DFT results

Formula & Symmetry & Theory & Remark & Result & observed \\
\hline
C2 Ga1 Hf4 & #63 & r2SCAN & - & partial DOS of Hf 5d states at E$_{F}$ per eV and Hf atom 0.59; partial DOS of Ga 4s states at E$_{F}$ per eV and Ga atom 0.009; partial DOS of Ga 4p states at E$_{F}$ per eV and Ga atom 0.18; partial DOS of C 2p states at E$_{F}$ per eV and C atom 0.11 & - \\
C6H13CdNO9 & P21 & r²SCAN+rVV10 & - & density-of-states mass m$_{d}$* for holes 7.0 m_0; 300 K effective density of valence-band states N$_{V}$ 4.7e+20 cm⁻³; valence-band separation E$_{v1}$ − E$_{v2}$ 0.11 eV & - \\
Sc1 Si1 V1 & #129 & r2SCAN & - & CIE 1976 lightness 77; a* coordinate in CIELAB color space 2; b* coordinate in CIELAB colour space -2; C* (CIELAB color) 3 & - \\
La2MgAu4Sn3 & P-4m2 & r2SCAN & - & ΔE$_{f}$ -0.73 eV/atom & - \\
As1 La1 Ni2 Sb1 & #129 & r2SCAN & - & number of 4p electrons per arsenic atom in filled states 3.6; arsenic 4p band centre (filled states only, Fermi level at zero) -3.98 eV & - \\
V5O4(BO3)2 & P21212 & r²SCAN+U & - & compression modulus 150 GPa & - \\
Ca2 Ni1 Rh4 Sb3 & #115 & r2SCAN & - & saturation magnetisation μ_0M_s 0.066 T; spin polarization of the density of states at the Fermi level -7 % & - \\
La3 Se6 Y2 & #166 & r²SCAN+rVV10 & metallic, and in good metals electrons carry most of the heat & ρ$_{calc}$ 5.70 g/cc; bulk modulus B 41.8 GPa; Debye characteristic temperature 194 K; glass limit of κ$_{lat}$ 0.42 W/mK & - \\
As1 K1 Sr1 & #62 & r²SCAN+rVV10 & - & electron effective mass 0.23 m_0 & - \\
Cs1 S3 Tl1 V1 & #2 & r²SCAN+rVV10 shifted to the HSE06 gap & - & long-wavelength refractive index 2.33; high-frequency dielectric constant 5.43; n(589 nm) 2.58; zero-frequency electronic birefringence Δn(0) 0.380; birefringence (λ = 589 nm) 0.651; direct absorption edge (α = 1 μm⁻¹) 2.09 eV & - \\
alpha-NaNH2 & Fddd & r2SCAN & - & average Bader charge of Na 0.85 e; average Bader charge of N -1.42 e; average Bader charge of H 0.28 e & - \\
Ce2 Ir2 Pb1 & #127 & r2SCAN & - & CIE 1976 lightness 81; a* coordinate in CIELAB color space 3; b* coordinate in CIELAB colour space 1; C* (CIELAB color) 3 & - \\
Cd3 Cl8 Mg1 & #166 & r²SCAN+rVV10 shifted to the HSE06 gap & - & refractive index perpendicular to the c axis at 589 nm 1.85; refractive index n in the crystallographic c direction at λ = 589 nm 1.81 & - \\
Mn1 Se4 Sn1 Zn1 & #74 & r2SCAN & - & largest on-site spin moment (sphere-integrated) 4.30 μB; energy difference E$_{non}$-AM − E$_{AM}$ between the most stable non-altermagnetic and altermagnetic orders -29 meV per magnetic atom & - \\
La2Ni3ZnAs4 & P-4m2 & r2SCAN & - & ω$_{p}$ 3.00 eV; r.m.s. Fermi speed 3.83 ×10⁵ m/s; ρλ 23.3 ×10⁻¹⁶ Ω m²; minimum unscreened plasma frequency 2.41 eV; max. plasma freq. 3.26 eV; electrical resistivity times electron mean free path (ρ·λ) for transport along the best axis 20.3 ×10⁻¹⁶ Ω m² & - \\
P2 Sn2 Sr1 & #164 & r²SCAN+rVV10 & - & ratio of absorption cross-section to particle volume for a small sphere suspended in water at wavelengths of 400 to 700 nm 4.7 μm²/μm³; ratio of absorption cross-section to particle volume for a small sphere suspended in water at wavelengths of 700 to 1350 nm 0.90 μm²/μm³ & - \\
Ga4 Pd1 Pt1 Y2 & #38 & r2SCAN & - & single-crystal elastic constant C11 158 GPa; single-crystal elastic constant C12 105 GPa; single-crystal elastic constant C13 55.8 GPa; single-crystal elastic constant C22 198 GPa; single-crystal elastic constant C23 76.0 GPa; single-crystal elastic constant C33 193 GPa & - \\
K5NaCe2(SO4)6 & C2/m & r²SCAN+U & - & conduction-band density-of-states effective mass 33 m_0; effective conduction band density of states (300 K) 4.7e+21 cm⁻³; separation between the lowest conduction band and the next one of the same spin 0.00 eV; ΔE from CBM to opposite-spin CBM 0.89 eV; density-of-states mass m$_{d}$* for holes 27 m_0; 300 K effective density of valence-band states N$_{V}$ 3.5e+21 cm⁻³ & - \\
Sr5LaTe6 & C2/m & r²SCAN+rVV10 & metallic, and in good metals electrons carry most of the heat & B/G ratio 1.65; longitudinal wave speed c$_{L}$ 3.76 km/s; transverse acoustic velocity 2.18 km/s; mean acoustic wave velocity 2.42 km/s; Debye characteristic temperature 218 K; glass limit of κ$_{lat}$ 0.41 W/mK & - \\
F2 Hg1 & #225 & r2SCAN & - & elastic shear modulus 18.5 GPa; tensile modulus 52.5 GPa; Poisson's ratio 0.42; ρ$_{calc}$ 9.28 g/cc; bulk modulus B 105 GPa; A^U 2.5 & bulk modulus = 94.4 GPa (powder, high-pressure X-ray diffraction) \\
K3TlBi2S6 & C2/m & r²SCAN+rVV10 & - & electron effective mass 0.93 m_0 & - \\
Ba1 Co1 Ga1 & #129 & r²SCAN+rVV10 & - & nearest-neighbour Co–Ga distance 2.39 Å; nearest-neighbour Ba–Co distance 3.38 Å & - \\
Ce1 Mg1 Tl1 & #189 & r2SCAN & - & ε′(633 nm) -2.6; imaginary part of the dielectric constant at a wavelength of 633 nm 26 & - \\
Cd2 In1 O6 Pa1 & #146 & r2SCAN & - & ΔE$_{f}$ -2.29 eV/atom & - \\